Computed values

crystal & symmetry & method & result & experimental value \\
\hline
ordered NaBeP$_{0.5}$As$_{0.5}$ & P-6m2, #187 & N12 & elastic constant C$_{33}$ 63.45 GPa; elastic constant C$_{44}$ 22.06 GPa; Poisson's ratio ν$_{H}$ in the Hill approximation 0.194; longitudinal wave speed c$_{L}$ in a polycrystal 6.262 km/s; transverse acoustic velocity v$_{T}$ in polycrystalline form 3.857 km/s; Debye temperature from elastic wave velocities 489.4 K & - \\
MnSb$_{2}$ & I4/mcm, #140 & DFT (PBEsol) & elastic constant C$_{33}$ 141.8 GPa; elastic constant C$_{44}$ 16.78 GPa; max. atomic spin moment m$_{s}$ 2.789 Bohr magnetons; Poisson's ratio ν$_{H}$ in the Hill approximation 0.306; longitudinal wave speed c$_{L}$ in a polycrystal 3.663 km/s; transverse acoustic velocity v$_{T}$ in polycrystalline form 1.936 km/s & MnSb2 (Pnnm): ordered moment 2.7 μB (for Mn, 4 K, powder neutron diffraction) \\